With optB86b-vdW, we obtain for monoclinic Ti₃N₄ [C2/m] (remark: doubtful: it includes the strain energy of another functional's geometry) a ΔHf of -1.62 eV/atom.
Calculations on LaLiAuAg [R3m] with DFT (PBEsol) yield a B0 of 61 GPa.
Calculations on triclinic HfSe₂BrCl [P1] with HLE17 (remark: doubtful) yield a harmonic average of the effective mass of holes over crystal directions of 2.441 m_e.
With BEEF-vdW, we obtain for rhombohedral AlZr₂B₆ [R3̄m] a volume of 9.8 Å³ per atom.
With DFT (r2SCAN), we obtain for CrB-type MoB (+0.5% biaxial strain in the (010) plane) a volume of 10.4 Å³ per atom. Experimentally, unstrained MoB (I41/amd) has a volume of 10.23 Å³/atom (diffraction).
With DFT (PBEsol), we obtain for orthorhombic NiPtMoTi [Pmmm] (on the lattice of VMoPtNi) a total magnetic moment per atom of 0.00 μ_B/atom.
With r2SCAN+SOC, we obtain for orthorhombic WVP₂ [Pmc2₁] a ΔHf of -0.64 eV/atom.
With DFT (PBEsol), we obtain for Mg3ZnGe8 [R-3m] a B0 of 56 GPa.
Calculations on tetragonal AuLaBa₂ [P4/mmm] with DFT (PBEsol) yield an elastic-constant Debye temperature TD of 130.7 K.
Calculations on HfNi4Au [F-43m] with OFR2 yield a ΔHf of -0.46 eV/atom.
With DSH, we obtain for hexagonal Mg₃BN₃ [P6₃/m] (at 12 GPa) a calculated energy band gap of 4.08 eV.
Calculations on tetragonal ordered BeS₀.₅Se₀.₅ [I4̄2d] (at 12 GPa) with WC yield a calculated energy band gap of 3.37 eV.
Calculations on BaSr3S4 [P4/mmm] with PET-OMat-S (machine-learned potential) yield a B0 of 46 GPa.
Calculations on Ti3TaNi2 [Fmm2] with DFT (r2SCAN) yield a volume of 14.8 Å³ per atom.
Calculations on monoclinic InSbV₂O₈ [P2] with DFT (r2SCAN) yield an electron effective mass m* of 1.78 m_e.
With DFT (r2SCAN), we obtain for trigonal LaCaNaBr₆ [P3] a calculated min. direct gap of 3.664 eV.